DFT results

Zr3SSe5 (P3m1, trigonal), 4 GPa by HSE06+D3(BJ) -> calculated smallest direct gap 1.214 eV
InGa3N4 (Pmm2) by HSEsol -> calculated band gap 1.98 eV; vs measured: In0.25Ga0.75N (alloy, wurtzite, P63mc): band gap = 2.71 eV (film, spectroscopic ellipsometry)
CdIn2S4 (cadmium indium sulfide) (I4/m, tetragonal) by hybrid DFT (HSE06) -> calculated smallest direct gap 2.536 eV; vs measured: CdIn2S4 (Fd-3m): smallest direct gap = 2.62 eV (300 K, absorption)
LiCd2GaS4 (I-42m) by TASK -> calculated smallest direct gap 3.539 eV
AcSBr (P4/nmm, tetragonal), uniaxially strained by +2.4% along [001] by r2SCAN+SOC -> calculated smallest direct gap 3.829 eV
LaPtSi (I41md, tetragonal), (001) in-plane biaxial strain of -1.5% by DFT (LDA) -> calculated band gap 0.00 eV; vs measured: unstrained LaPtSi (tI12, I41md): band gap = 0 eV (a metal, no gap)
Ca3Hf2ZrBi6 (C2/m, monoclinic) by DFT (r2SCAN) -> calculated band gap 0.00 eV
TiMnCoSn (F-43m, cubic), (001) in-plane biaxial strain of -1.5% by hybrid DFT (HSE06) -> lowest optical phonon at the zone centre (negative if imaginary) 231.8 cm⁻¹
ZrTi2O (Cmmm, orthorhombic) by DFT (r2SCAN) -> density of states within about 0.4 eV of the Fermi level 0.558 states/eV per atom
Nb3TiC2Ge2 (P3m1, trigonal) by DFT (r2SCAN) -> volume 14.1 Å³/atom
NaLiSO4 (lithium sodium sulfate) (I-4, tetragonal) by HSE06+BSE -> binding energy of the lowest direct exciton 1.923 eV, refractive index at 589 nm with excitons 1.531; vs measured: NaLiSO4 (trigonal 3m, P31c): refractive index = 1.49 (in the basal plane)
CaGaH5 (P21), +2% biaxial strain in the (001) plane by DFT (r2SCAN) -> lattice constant a 4.705 Å, lattice constant b 4.070 Å, lattice constant c 7.921 Å, density 2.515 g/cm³, mean distance to the nearest neighbour 1.809 Å, shortest distance from H to its first shell of neighbours 1.560 Å
ScInS2 (R3m, rhombohedral) by HSE03 -> calculated band gap 0.72 eV
CsRbMg2Cl6 (Fm-3m) by PET-OMAD-S (machine-learned potential) -> shear modulus (Hill average) 21.22 GPa, Young's modulus (Hill average) 52.89 GPa, highest zone-centre vibration of the computed cell 281.2 cm⁻¹, energy of mixing from RbMgCl3 and CsMgCl3 in the Pm-3m structure 0.889 meV/atom, Poisson's ratio (Hill average) 0.246, longitudinal speed of sound in a polycrystal 4.449 km/s
Sc2Se2Te (Immm), on the lattice of Y2Se2Te by hybrid DFT (HSE06) -> calculated band gap 2.15 eV
MgZn4S4Se (R3m, rhombohedral) by PET-OMat-S (machine-learned potential) -> formation energy -0.91 eV/atom
InAl3Se4 (P63mc, hexagonal) by rVV10 -> calculated smallest direct gap 1.060 eV
Ca4H5F3 (P-43m, cubic) by hybrid DFT (HSE06) -> calculated band gap 4.61 eV
W4CuAl5 (P4/mmm, tetragonal) by DFT-PBEsol -> density of states within about 0.2 eV of the Fermi level 0.630 states/eV per atom
Pd5GeSi4 (P4/mmm, tetragonal) by PET-MAD-S 1.6 (machine-learned potential) -> formation energy -0.22 eV/atom
InAlTe2 (R-3m) by DFT-PBEsol -> elastic Debye temperature 189.8 K
Sc5AlSb6 (R3) by DFT-PBEsol -> density of states within about 0.4 eV of the Fermi level 0.314 states/eV per atom
VNiC (P-62m, hexagonal) by DFT (r2SCAN) -> volume 9.0 Å³/atom
ZrSn2S2Se4 (P3m1, trigonal), +2.4% [0001] uniaxial strain, lateral dimensions fixed by r2SCAN+D3(BJ) -> lowest optical phonon at the zone centre (negative if imaginary) 16.88 cm⁻¹
Ru3Ir (P63/mmc, hexagonal) by DFT (r2SCAN) -> density of states within about 0.2 eV of the Fermi level 0.841 states/eV per atom
FeNi5 (P-62m) by HISS -> net magnetic moment 1.24 μB/atom
MgZnGe2P4 (I-4, tetragonal) by optPBE-vdW -> hole mass (harmonic mean over directions) 0.222 m_e
LaSeAt (R-3m, rhombohedral) by r2SCAN+D3(BJ) -> density 6.087 g/cm³, mean distance to the nearest neighbour 3.124 Å, mean distance from Se to its 4 nearest neighbours 2.960 Å
ZnGa2SnN4 (I-4, tetragonal) by TM -> volume 12.4 Å³/atom
Ca2TeF2 (I4/mmm) by DFT-PBEsol (remark: without LO-TO splitting) -> highest zone-center phonon frequency 321 cm-1
Pb4SSe2Te (R3m), -1.5% biaxial strain in the (11-20) plane by DFT-PBEsol -> lowest optical phonon at the zone centre (negative if imaginary) 36.90 cm⁻¹
BeCuAgSiS4 (I-4, tetragonal) by PBEsol+D3 (remark: doubtful: it includes the strain energy of another functional's geometry) -> energy of mixing from BeCu2SiS4 and BeAg2SiS4 in the I-42m structure -9.867 meV/atom